{"formula": "IrPtO4", "sg": "Cmmm", "case": "+2% uniaxial strain along [100]", "xc": "PBE", "density of states within about 0.2 eV of the Fermi level [states/eV per atom]": 0.731, "energy relative to the unstrained cell [meV/atom]": 4.682, "uniaxial stress, positive in tension [GPa]": 6.660}
{"formula": "tetragonal LiLaBi₂", "sg": "P4/nmm, no. 129", "case": "-1.5% uniaxial strain along [110]", "xc": "r2SCAN", "lattice constant a [Å]": 4.472, "lattice constant c [Å]": 11.43, "density [g/cm³]": 8.198, "mean distance to the nearest neighbour [Å]": 3.063, "shortest distance from Li to its first shell of neighbours [Å]": 2.881, "longest distance from Li to its first shell of neighbours [Å]": 3.729}
{"formula": "Ca3NAs", "sg": "Pnma", "case": "+1% biaxial strain in the (010) plane", "xc": "PBEsol", "energy relative to the unstrained cell [meV/atom]": 1.759, "mean in-plane stress, positive in tension [GPa]": 1.371}
{"formula": "cubic PbAl₂SnO₆", "sg": "Fm3̄m, no. 225", "xc": "r2SCAN+rVV10", "density of states within about 0.2 eV of the Fermi level [states/eV per atom]": 0.400}
{"formula": "half-Heusler HfPdSn", "sg": "F4̄3m, no. 216", "xc": "LDA", "lowest optical phonon at the zone centre (negative if imaginary) [cm⁻¹]": 157.4}
{"formula": "Na2ZrMoO6", "sg": "R3", "xc": "PET-MAD-S 1.6+D3(BJ) (machine-learned potential)", "elastic constant C44 [GPa]": 50.90}
{"formula": "LiC", "sg": "I41/acd", "xc": "PBEsol", "volume [Å³ per atom]": 11.5, "observed": "LiC (Immm): volume = 11.99 Å³/atom (diffraction)"}
{"formula": "clinocervantite (antimony(III,V) oxide)", "case": "+3% uniaxial strain along [100]", "xc": "PBEsol", "remark": "without LO-TO splitting", "highest zone-center phonon [cm⁻¹]": 754}
{"formula": "cubic Ti₄CN₃", "sg": "Pm3̄m, no. 221", "case": "-1% uniaxial strain along [110]", "xc": "PET-OMat-S (machine-learned potential)", "energy relative to the unstrained cell [meV/atom]": 1.282, "uniaxial stress, positive in tension [GPa]": -4.233}
{"formula": "BiSbTe₃", "case": "sheet, +1.5% biaxial strain in its plane", "xc": "PBEsol", "energy relative to the unstrained cell [meV/atom]": 3.213, "mean in-plane stress, positive in tension [N/m]": 1.054}
{"formula": "orthorhombic EuTiCo₁₁", "sg": "Imm2, no. 44", "xc": "PBE+U", "magnetic moment [μB per atom]": 0.66}
{"formula": "trigonal Cd₅ZnS₅Se", "sg": "P3m1, no. 156", "xc": "PET-OMAD-S (machine-learned potential)", "elastic constant C44 [GPa]": 15.57, "Poisson's ratio (Hill average)": 0.363, "longitudinal speed of sound in a polycrystal [km/s]": 4.123, "transverse speed of sound in a polycrystal [km/s]": 1.911, "elastic Debye temperature [K]": 221.0}
{"formula": "monoclinic TaSbO₅", "sg": "Pm, no. 6", "xc": "PBE", "static dielectric constant": 34.8}
{"formula": "trigonal Sn₂SSe₃", "sg": "P3̄m1, no. 164", "case": "+0.5% biaxial strain in the (0001) plane", "xc": "PBE+D3(BJ)", "calculated smallest direct gap [eV]": 0.858}
{"formula": "h-boron nitride", "sg": "P6₃/mmc, no. 194", "case": "-0.75% uniaxial strain along [0001]", "xc": "rev-vdW-DF2", "remark": "doubtful", "hole mass (harmonic mean over directions) [m_e]": 1.148}
{"formula": "ilmenite-type LiNbO3", "sg": "R-3", "xc": "vdW-DF-cx", "remark": "without LO-TO splitting", "highest zone-center phonon [cm⁻¹]": 767, "observed": "highest zone-centre phonon = 738 cm⁻¹ (powder, Raman scattering)"}
{"formula": "orthorhombic FeCo₂Ni", "sg": "Pmm2, no. 25", "xc": "PBE", "density [g/cm³]": 8.678, "mean distance to the nearest neighbour [Å]": 2.473, "lattice constant a [Å]": 2.503, "lattice constant b [Å]": 3.533, "lattice constant c [Å]": 5.030, "mean distance from the Fe site to its 12 nearest neighbours [Å]": 2.513}
{"formula": "A7 antimony", "case": "at 1.5 GPa", "xc": "PBE", "volume [Å³ per atom]": 30.5, "observed": "Sb (R-3m) at ambient pressure: volume = 29.96 Å³/atom (4 K, diffraction)"}
{"formula": "orthorhombic KCu₂NbSe₄", "sg": "Ama2, no. 40", "case": "at 2 GPa", "xc": "SCAN", "electron effective mass [electron masses]": 1.38}
{"formula": "monoclinic Sn₄SSe₃", "sg": "Pm, no. 6", "case": "at 2 GPa", "xc": "rev-vdW-DF2", "volume [Å³ per atom]": 25.2}
{"formula": "trigonal Nb₄WCN₄", "sg": "P3m1, no. 156", "xc": "PET-OMat-S (machine-learned potential)", "bulk modulus [GPa]": 313}
{"formula": "monoclinic CaGa₄O₇", "sg": "C2/c, no. 15", "case": "-2% biaxial strain in the (001) plane", "xc": "PBE+D3", "electron effective mass [electron masses]": 0.36}
{"formula": "tetragonal BaCuSeF", "sg": "P4/nmm, no. 129", "xc": "WC", "electron effective mass [electron masses]": 0.43}
{"formula": "tetragonal RuNiAl₂", "sg": "P4/mmm, no. 123", "case": "+1.5% biaxial strain in the (001) plane", "xc": "PBE", "strain normal to the (001) plane [%]": -1.063}
{"formula": "rutile titania", "sg": "P4₂/mnm, no. 136", "case": "+1.5% uniaxial strain along [001]", "xc": "PBEsol", "calculated band gap [eV]": 1.84, "observed": "unstrained TiO2 (rutile, P42/mnm): band gap = 3.0 eV (direct)"}
{"formula": "monoclinic Ir₃Ni₃Cd₈", "sg": "C2/m, no. 12", "case": "+2.4% biaxial strain in the (010) plane", "xc": "PBEsol", "density of states within about 0.4 eV of the Fermi level [states/eV per atom]": 0.776}
{"formula": "tetragonal BaSrHfZrO₆", "sg": "P4₂/mmc, no. 131", "xc": "MS2", "remark": "doubtful: it includes the strain energy of another functional's geometry", "formation energy [eV per atom]": -3.50}
{"formula": "Ba3SnTi2O9", "sg": "Amm2", "xc": "TPSS", "volume [Å³ per atom]": 13.5}
{"formula": "monoclinic NiFe", "sg": "Cm, no. 8", "case": "-2% biaxial strain in the (001) plane", "xc": "MEAM (force field)", "energy relative to the unstrained cell [meV/atom]": 7.165, "mean in-plane stress, positive in tension [GPa]": -5.029}
{"formula": "monoclinic iron sulfarsenide", "sg": "P2₁/c, no. 14", "case": "-3% biaxial strain in the (100) plane, other dimensions held", "xc": "r2SCAN", "calculated band gap [eV]": 0.92, "observed": "unstrained FeAsS (P21/c): band gap = 0.78 eV"}
{"formula": "tetragonal bismuth oxysulfide", "sg": "I4/mmm, no. 139", "xc": "r2SCAN+D4", "calculated smallest direct gap [eV]": 1.977}
{"formula": "PdPt", "sg": "P4/mmm", "case": "on the lattice of NiPt", "xc": "PBE", "density of states within about 0.2 eV of the Fermi level [states/eV per atom]": 1.431, "mean Fermi velocity [10⁵ m/s]": 4.091}